Calculated properties

crystal	symmetry	case	method	remark	result	observed
TaNb5P6 (tantalum niobium phosphide)	#25	-	GGA-PBE	-	density of states within about 0.4 eV of the Fermi level 0.282 states/eV per atom	-
MnZnSn2O6 (manganese zinc tin oxide)	#146	-	PET-OMat-S (machine-learned potential)	-	bulk modulus 135 GPa	-
MnI2 (manganese iodide)	#12	+0.8% uniaxial deformation along [010]	DFT-LDA	-	largest spin moment on one atom 4.351 μB; hole mass (harmonic mean over directions) 0.632 m_e; energy relative to the unstrained cell 0.312 meV/atom; uniaxial stress, positive in tension 0.405 GPa	unstrained MnI2 (trigonal, P-3m1): ordered moment 4.6 μB (for Mn, 1.3 K)
In3TeSeS	#8	-	DFT-LDA	-	hole mass (harmonic mean over directions) 0.177 m_e	-
HfZrN2 (hafnium zirconium nitride)	#187	-1.5% uniaxial deformation along [1-100]	GGA-PBEsol	-	calculated band gap 0.00 eV	-
Cr2VTe4 (chromium vanadium telluride)	#12	-3% (001) biaxial strain, out-of-plane dimension fixed	MACE-MPA-0 (machine-learned potential)	-	energy relative to the unstrained cell 17.29 meV/atom; mean in-plane stress, positive in tension -4.066 GPa	-
CdSc2O4 (cadmium scandium oxide)	#227	-	GGA-PBEsol	-	shear modulus (Hill average) 57.04 GPa; Young's modulus (Hill average) 152.2 GPa; elastic constant C11 203.4 GPa; elastic constant C12 128.3 GPa; elastic constant C44 75.49 GPa	-
intermetallic MnFeCo3Ni3	#115	-	MEAM (force field)	-	elastic constant C44 93.47 GPa; Poisson's ratio (Hill average) 0.326; longitudinal speed of sound in a polycrystal 5.902 km/s; transverse speed of sound in a polycrystal 3.002 km/s; elastic Debye temperature 446.5 K	-
Ru4GeSn3	#146	-	r2SCAN meta-GGA	doubtful: the gap is so narrow that the bands may be crossed or inverted	calculated smallest direct gap 0.145 eV	-
Hf2ZrSe6 (hafnium zirconium selenide)	#164	-2.4% (0001) biaxial strain	PBE+D3(BJ)	-	volume 23.3 Å³/atom	-
Pb2HfNbO6	P4/mmm	at 9 GPa	GGA-PBE	-	volume 13.3 Å³/atom	-
delta3-MoN	-	+1.2% uniaxial deformation along [0001]	GGA-PBEsol	-	volume 9.9 Å³/atom	unstrained MoN (P63mc): volume 10.01 Å³/atom (diffraction)
Cs2PbCdBr6	Pmm2	+2.4% uniaxial strain along [010]	PET-OMAD-S (machine-learned potential)	-	volume 37.4 Å³/atom	-
BiNiO3 (bismuth nickel oxide)	#99	6 GPa	GGA-PBEsol	-	density of states within about 0.2 eV of the Fermi level 0.297 states/eV per atom	-
AlB5N6	#187	-	revPBE+D3(BJ)	-	volume 9.7 Å³/atom	-
Nb3WNi4Si4	Pm	-1.6% biaxial strain in the (001) plane	DFT-LDA	-	density of states within about 0.4 eV of the Fermi level 0.572 states/eV per atom; energy relative to the unstrained cell 8.393 meV/atom; mean in-plane stress, positive in tension -6.653 GPa	-
intermetallic Au4Ag5Sn3	#156	-	MACE-MPA-0 (machine-learned potential)	-	elastic constant C11 77.84 GPa; elastic constant C12 63.16 GPa; elastic constant C13 52.89 GPa; elastic constant C33 110.0 GPa; elastic constant C44 3.37 GPa	-
alpha-GeTe	#160	-	GGA-PBEsol	-	volume 26.2 Å³/atom	GeTe (Fm-3m): volume 27.27 Å³/atom (diffraction)
MnAs (manganese arsenide)	#194	relaxed from P63/mmc	MS2	doubtful: it includes the strain energy of another functional's geometry	formation energy -0.33 eV/atom	formation enthalpy -13.7 kcal/mol (298 K)
Cd4S3Se	#215	-2% uniaxial deformation along [110]	GGA-PBE	-	hole mass (harmonic mean over directions) 0.247 m_e; energy relative to the unstrained cell 1.812 meV/atom; uniaxial stress, positive in tension -0.955 GPa	-
HfTiV2S8 (hafnium titanium vanadium sulfide)	#35	-	GGA-PBE	-	volume 19.6 Å³/atom	-
Pb6Sn2Se3Te5	#38	-0.5% (001) biaxial strain	GGA-PBEsol	-	energy relative to the unstrained cell 0.696 meV/atom; mean in-plane stress, positive in tension -0.705 GPa	-
Sr4ScNbO8 (strontium scandium niobium oxide)	#12	+1% uniaxial deformation along [010]	PET-OMAD-S (machine-learned potential)	-	volume 14.5 Å³/atom	-
As4O3S3	C2	-	MACE-MPA-0+D3(BJ) (machine-learned potential)	-	shear modulus (Hill average) 9.50 GPa; Young's modulus (Hill average) 24.88 GPa; Poisson's ratio (Hill average) 0.310	-
BaMnSb2 (barium manganese antimonide)	#139	-	GGA-PBE	not the ground state	volume 30.9 Å³/atom	volume 31.22 Å³/atom (diffraction)
ZrTiN2 (zirconium titanium nitride)	#65	+1% (010) biaxial strain	r2SCAN+rVV10	-	density of states within about 0.4 eV of the Fermi level 0.392 states/eV per atom	-
PtSiCSn	#156	-0.75% (0001) biaxial strain	optB88-vdW	-	density of states within about 0.2 eV of the Fermi level 0.304 states/eV per atom; energy relative to the unstrained cell 0.416 meV/atom; mean in-plane stress, positive in tension -1.099 GPa	-
InGaAl2N4	P3m1	-	GGA-PBE	without LO-TO splitting	highest zone-center phonon 782 cm-1	-
GeSe	-	two-dimensional structure	r2SCAN meta-GGA	doubtful: it relaxed to a cell whose proportions differ from the given one's by over 8%	electron affinity 3.35 eV	-
NbZrCrN3 (niobium zirconium chromium nitride)	#107	-	SevenNet-0 (machine-learned potential)	not the ground state	shear modulus (Hill average) 96.04 GPa; Young's modulus (Hill average) 257.6 GPa; elastic constant C11 390.7 GPa; elastic constant C12 288.3 GPa; elastic constant C13 122.4 GPa; elastic constant C33 589.1 GPa	-
Ti3Cr7Si6 (titanium chromium silicide)	#189	-	GGA-PBE	-	volume 13.0 Å³/atom	-
wurtzite SiC	-	wurtzite-type initial configuration	HSE06 hybrid DFT	-	calculated smallest direct gap 5.083 eV	SiC (cubic, F-43m): smallest direct gap 6.0 eV (300 K)